Calculated properties

Sn2S3Se in Pm, sheet, 3 layers | PBE+D3(BJ) | cleavage energy: 0.33 J/m²
CoCuSi₂ in Pmn2₁ | PW91 | calculated band gap: 0.00 eV
scandium tantalate (ScTaO₄) in Cmmm, (100) slab, d_slab = 6.7 Å | PBE | mean distance to the nearest neighbour: 1.903 Å | distance between the film's outermost nuclei: 6.526 Å | shortest distance between two atoms: 1.792 Å
Pb₃CdTe₄ (112̄0) in R3̄m, d_slab = 6.7 Å | PBE | electron affinity: 4.01 eV
K₂As₂SnS₆ in P3̄ | RPBE | calculated band gap: 1.42 eV [experimental value: band gap = 1.89 eV (powder, diffuse reflectance)]
orthorhombic dimolybdenum carbide (001), d_slab = 10.4 Å | optB88-vdW | work function: 4.02 eV [experimental value: Mo2C (phase not stated): work function = 4.74 eV]
iron (Fe) in Fm3̄m, (001) slab, d_slab = 10.2 Å | PBEsol | work function: 4.91 eV [experimental value: Fe (Im-3m): work function = 4.4 eV ((001) face, approximate value)]
Cd₂HgSSe₂ (100) in Imm2, d_slab = 4.3 Å | PBE+D3 | ionization potential: 5.65 eV
SrTiO3 in Amm2 | PBE | lattice constant a: 3.930 Å | lattice constant b: 5.592 Å | lattice constant c: 5.612 Å
Ni4AuCuSn2 in R-3m, neutral Cu-on-Au antisite, 32-atom cell, from the pure elements | MACE-MPA-0 (machine-learned potential) | formation energy: -0.05 eV
TiTaRu₂ (110) in P4/mmm, d_slab = 6.5 Å | PBEsol | calculated band gap: 0.00 eV
Hf3Zr2N5 in Immm, (010) surface, 6.8 Å film | PBEsol | density of states within about 0.2 eV of the Fermi level: 0.413 states/eV per atom
MnPtAs (110) in F4̄3m, d_slab = 8.4 Å | PBE (remark: doubtful: it includes the strain energy of another functional's geometry) | surface energy: 1.03 J/m²
A15 V3Si in Pm-3n, Mo substituting for V, 1 in 24 | PET-MAD-S 1.6 (machine-learned potential) | substitution energy: -0.03 eV
ZnInAlS₄ (112̄0) in R3m, d_slab = 7.9 Å | HSE06 | calculated band gap: 2.46 eV
SnMoS₄ in Cm, free-standing 2D crystal, 2 ML | LDA | work function: 6.05 eV